According to PBE, nickel monoiodide (NiI) in Fm-3m has a calculated electronic band gap of 0.00 eV.

According to r²SCAN, beta-tin has a N(E) within ~0.2 eV of EF of 0.448 states/eV per atom and an average vF of 13.26 10⁵ m/s.

At the LDA (VWN) level, ordered Mg0.5Zn0.5S0.5Se0.5 in P3m1 (at 3 GPa) shows a harmonic average of the effective mass of holes over crystal directions of 0.500 m_e.

At the PBEsol level, ordered Hf0.25Ti0.75N in P-6m2 shows a ρ of 7.969 g/cc, an average nearest-neighbor distance ⟨dNN⟩ of 2.135 Å, an a of 2.972 Å, a c of 10.30 Å and a mean distance between the titanium site and the 6 closest atoms of 2.127 Å.

When unstrained SiC (F-43m) is measured, the volume is 10.35 Å³/atom (diffraction). At the Vashishta (force field) level, 3C-silicon carbide in F-43m (+1.5% [111] uniaxial strain) shows a mean atomic volume of 10.4 Å^3/atom.

In the lab, AuGa2 (Fm-3m) shows a Debye temperature of 192 K (CaF2 type, calorimetric, from 1.4-4.2 K heat capacity, low-temperature calorimetry). According to PET-OMAD-S (machine-learned potential), fluorite-type AuGa2 has a longitudinal wave speed cL in a polycrystal of 3.171 km s⁻¹, a transverse sound velocity vt of the polycrystalline aggregate of 1.085 km s⁻¹ and an elastic Debye temperature θD of 138.3 K.

At the PBEsol level, YGa2 in P6/mmm (-0.75% biaxial strain in the (11-20) plane) shows an average vF of 6.337 10⁵ m/s, a free-carrier plasma energy averaged over all directions of 4.892 eV, a ρ × λ (directional average) of 14.31 10⁻¹⁶ Ω m², an energy relative to the unstrained structure of 1.204 meV/atom and a mean in-plane stress (negative in compression) of -1.258 GPa.

According to PBEsol, LiF in Fm-3m (+1% biaxial strain in the (111) plane) has an energy relative to the unstrained structure of 0.397 meV/atom and a mean in-plane stress (negative in compression) of 1.688 GPa.

In experiments on unstrained MgAl2O4 (Fd-3m), the volume is 9.45 Å³/atom (diffraction). According to PBEsol, magnesium aluminate spinel in Fd-3m (-4.5% (001) biaxial strain) has a mean atomic volume of 9.1 Å^3/atom.

According to PBEsol, ordered CdTe0.5S0.5 in Cm (remark: doubtful) has a coefficient of linear expansion at 300 K averaged over the three principal axes of 3.577 ×10⁻⁶ K⁻¹.

At the PBEsol level, BeZnS2 (beryllium zinc sulfide) in P3m1 (-1% [0001] uniaxial strain) shows an electron effective mass m* of 0.46 m_e.

According to EAM (force field), NiCuAl intermetallic in P3m1 (remark: doubtful: it relaxed to a cell whose proportions differ from the given one's by over 8%; without LO-TO splitting) has a highest-frequency Γ mode without LO–TO splitting of 250 cm⁻¹.

At the PBEsol level, ordered AlSb0.5As0.5 in P-4m2 shows a G_VRH of 33.14 GPa, a modulus of elasticity (Hill average) of 84.32 GPa, a highest zone-center phonon frequency of the computed cell of 365.7 cm⁻¹, a mixing enthalpy with respect to F-43m AlAs and F-43m AlSb of 33.30 meV/atom, an isotropic Poisson ratio (VRH) of 0.272 and a longitudinal wave speed cL in a polycrystal of 5.142 km s⁻¹.

Experiment gives unstrained ZnTe (P63mc) a volume of 27.59 Å³/atom (diffraction). At the Stillinger-Weber (force field) level, wurtzite zinc telluride (-3.6% (0001) biaxial strain) shows a mean atomic volume of 27.3 Å^3/atom.

As measured, KBr (Fm-3m) has a band gap of 7.6 eV. According to GW (G0W0@PBE), NaCl-type potassium bromide has a calculated electronic band gap of 7.12 eV.

According to PBEsol, GaAl2PAs2 in P3m1 has an electron effective mass m* of 0.33 m_e.